{"compound": "15R-silicon carbide", "system": "+0.5% isotropic strain within the (0001) plane", "method": "PBEsol", "static εr": 10.7, "experiment": "unstrained SiC (15R, R3m): static permittivity = 9.66 (in the basal plane, 300 K)"}
{"compound": "potassium hexachloroniobate(V)", "space_group": "F4̄3m", "system": "+1.6% isotropic strain within the (001) plane", "method": "SevenNet-l3i5+D3(BJ) (machine-learned potential)", "lowest zone-centre optic mode frequency (negative when imaginary) [cm^-1]": -28.97}
{"compound": "VFe3N", "space_group": "P4/mmm", "system": "-0.5% biaxial strain in the (110) plane", "method": "PBEsol", "remark": "doubtful", "strain along the (110) plane normal [%]": 0.281}
{"compound": "Ir₂NiSi₆ (iridium nickel silicide)", "space_group": "I4/mmm", "method": "PBEsol", "remark": "without LO-TO splitting", "highest phonon wavenumber at q = 0 (without LO–TO splitting) [cm^-1]": 404}
{"compound": "ordered Sn₀.₁₂₅Ge₀.₈₇₅Se", "space_group": "Cm", "method": "rev-vdW-DF2", "volume per atom [Å³/atom]": 24.0}
{"compound": "magnesium titanate", "space_group": "P4mm", "method": "r2SCAN", "remark": "doubtful", "electron band mass [m_e]": 1.02}
{"compound": "TiSnSi₂O₈", "space_group": "P3", "system": "ordered, space group P3, 50% unlike pairs", "method": "PBE", "volume per atom [Å³/atom]": 19.6}
{"compound": "matlockite-type lanthanum oxyiodide", "method": "MACE-MPA-0 (machine-learned potential)", "volume per atom [Å³/atom]": 27.9, "experiment": "volume = 26.12 Å³/atom (diffraction)"}
{"compound": "PdCoB₂ (palladium cobalt boride)", "space_group": "I4̄m2", "method": "PET-OMat-S (machine-learned potential)", "E_form [eV/atom]": -0.12}
{"compound": "MgHgSeTe", "space_group": "R3m", "method": "PBEsol", "volume per atom [Å³/atom]": 30.5}
{"compound": "SnSi₅C₆", "space_group": "Pm", "system": "-0.75% isotropic strain within the (001) plane", "method": "PET-MAD-S 1.6 (machine-learned potential)", "volume per atom [Å³/atom]": 11.1}
{"compound": "GaVO4", "space_group": "Cmmm", "method": "PBE", "calculated E_gap [eV]": 0.49}
{"compound": "CaPd₂As₂ (calcium palladium arsenide)", "space_group": "I4/mmm", "method": "PBEsol", "mean density of states in a window of roughly ±0.2 eV centred on EF [states/eV per atom]": 0.385}
{"compound": "Ca-Hf-Co-Ni compound CaHfCo₅Ni₅", "space_group": "Cmm2", "method": "LDA", "a [Å]": 4.712, "lattice constant b [Å]": 8.103, "length of lattice vector c [Å]": 7.676, "crystal density [g/cc]": 9.143, "average nearest-neighbor distance ⟨dNN⟩ [Å]": 2.378}
{"compound": "Li-Cr-Ru compound LiCrRu₂", "space_group": "Fm3̄m", "system": "-1% isotropic strain within the (001) plane", "method": "PBE", "lowest zone-centre optic mode frequency (negative when imaginary) [cm^-1]": 112.1}
{"compound": "ordered InSe₀.₅S₀.₅", "system": "sheet", "method": "HSE06", "remark": "doubtful", "electron affinity χ [eV]": 4.13}
{"compound": "double perovskite Cs₂AgInF₆", "space_group": "Fm3̄m", "system": "uniaxial strain ε = -1.5% along [001]", "method": "PBEsol", "volume per atom [Å³/atom]": 18.2}
{"compound": "Zn₂ScAl₃O₈ (zinc scandium aluminum oxide)", "space_group": "R3̄m", "system": "+1.6% isotropic strain within the (0001) plane", "method": "mBJ", "calculated E_gap [eV]": 5.49}
{"compound": "ScPb₂BiO₆ (scandium lead bismuth oxide)", "space_group": "P4/mmm", "method": "optB86b-vdW", "calculated E_gap [eV]": 0.18}
{"compound": "EuSrO₂ (europium strontium oxide)", "space_group": "P2/m", "system": "uniaxial strain ε = +2.4% along [001]", "method": "PBE", "volume per atom [Å³/atom]": 17.1}
{"compound": "Pt₂HgTe₃ (platinum mercury telluride)", "space_group": "P3̄m1", "method": "MACE-MPA-0 (machine-learned potential)", "volume per atom [Å³/atom]": 26.2}
{"compound": "ordered Sn₀.₅₆₂₅Si₀.₄₃₇₅", "space_group": "Cm", "method": "HSE03", "calculated E_gap [eV]": 0.29}
{"compound": "Mg3ZnO4", "space_group": "Pmm2", "system": "-1.5% biaxial strain in the (010) plane", "method": "PBEsol", "lowest zone-centre optic mode frequency (negative when imaginary) [cm^-1]": 88.42, "⟨ε∞⟩": 3.377, "n∞ (orientational average)": 1.838}
{"compound": "PbAl₂SnO₆ (lead aluminum tin oxide)", "space_group": "P3̄m1", "method": "PBE+D3(BJ)", "mean density of states in a window of roughly ±0.2 eV centred on EF [states/eV per atom]": 0.113}
{"compound": "CrPt2CoO4", "space_group": "C2/m", "system": "+0.75% biaxial strain in the (001) plane", "method": "PBEsol", "largest local spin magnetic moment μ_spin [μB]": 2.654, "mean in-plane stress σ∥ (positive = tensile) [GPa]": 3.180}
{"compound": "PVO3", "space_group": "P4mm", "system": "at 5 GPa", "method": "PBE", "mean density of states in a window of roughly ±0.2 eV centred on EF [states/eV per atom]": 0.385, "spin polarization near the Fermi level [%]": 52.87, "largest local spin magnetic moment μ_spin [μB]": 1.147}
{"compound": "Sc₂AlN₃ (scandium aluminum nitride)", "space_group": "Immm", "method": "mBJ", "electron band mass [m_e]": 0.43}
{"compound": "MgCd₂PAs", "space_group": "P3m1", "system": "uniaxial strain ε = +3.6% along [112̄0]", "method": "PBE", "volume per atom [Å³/atom]": 22.3}
{"compound": "Ga₂ScB₃N₆", "space_group": "P3m1", "method": "PBEsol", "calculated direct band gap [eV]": 2.412}
{"compound": "ordered GaSe₀.₅S₀.₅", "system": "sheet, +2% in-plane biaxial strain", "method": "PBE", "strain energy Es [meV per atom]": 5.730, "average in-plane stress (tensile positive) [N/m]": 1.641}
{"compound": "HfO2", "space_group": "P42/nmc", "method": "LDA", "volume per atom [Å³/atom]": 10.6, "experiment": "HfO2 (P21/c): volume = 11.53 Å³/atom (diffraction)"}
{"compound": "GeSi₅C₆", "space_group": "P3m1", "method": "HSE06@PBE", "calculated E_gap [eV]": 2.68}